TlBeGaBr4 [P21/m]
functional: r²SCAN+rVV10
minimum Be–Br interatomic distance: 2.17 Å
minimum Ga–Br interatomic distance: 2.97 Å
minimum Tl–Br interatomic distance: 3.34 Å

TlAgSr2I6 [R3]
functional: r²SCAN+rVV10
ΔE_f: -1.31 eV atom⁻¹

Zr5TiIr6 [C2/m]
functional: r2SCAN meta-GGA
electric field gradient (EFG) V_zz at titanium nuclei: 1.06 ×10²¹ V/m²
titanium electric field gradient (EFG) asymmetry parameter: 0.77
magnitude of e²qQ/h at the Ti site: 6.35 MHz
highest ν_NQR(Ti): 1.27 MHz

Sc4SbP2 [Cmcm]
functional: r2SCAN meta-GGA
ΔE_f: -1.35 eV atom⁻¹

CaAc2CoO6 [P21/c]
functional: r²SCAN+U
minimum Co–O interatomic distance: 1.88 Å
minimum Ca–O interatomic distance: 2.23 Å
minimum Ac–O interatomic distance: 2.54 Å

Co2Pd [Pnma]
functional: r2SCAN meta-GGA
compression modulus: 192 GPa

calcium iridate (CaIrO3) [P6322]
functional: HSE06 hybrid DFT
theoretical band gap: 0.00 eV
measured: CaIrO3 (post-perovskite, Cmcm): band gap 0.34 eV (resistivity)

tin(IV) fluoride (SnF4) [Ccce]
functional: r²SCAN+rVV10
atomic volume: 11.6 Å^3/atom
measured: SnF4 (I4/mmm): volume 13.01 Å³/atom (diffraction)

Au7Al5 [C2/m]
functional: r2SCAN meta-GGA
DOS at E_F with SOC: 0.27 per eV per atom

RbNaMgBr4 [P21/m]
functional: r²SCAN+rVV10
ΔE_f: -1.77 eV atom⁻¹

Y12Pd6In [Im-3]
functional: r2SCAN meta-GGA
G: 24.6 GPa
elastic modulus: 65.3 GPa
Poisson's ratio: 0.33
theoretical density: 6.09 g/cm^3
bulk modulus B: 62.6 GPa
universal elastic anisotropy index: 0.14

Nb4CuSi [P4/mcc]
functional: r2SCAN meta-GGA
ΔE_f: -0.28 eV atom⁻¹

TiP4 [C2/c]
functional: r2SCAN meta-GGA
average on-site plus induced spin moment μ_s per Ti: 0.93 Bohr magnetons

Sc8Ge3Se4S [R-3m]
functional: r2SCAN meta-GGA
DOS at the Fermi level: 0.25 per eV per atom

LiCa2LaTe4 [P2/m]
functional: HSE06 hybrid DFT
theoretical E_g^dir: 1.47 eV
bandgap calculated with spin–orbit coupling (SOC): 1.20 eV
theoretical minimum direct band gap with spin-orbit coupling: 1.20 eV

Ti4Fe [I4/m]
functional: r2SCAN meta-GGA
atomic volume: 15.5 Å^3/atom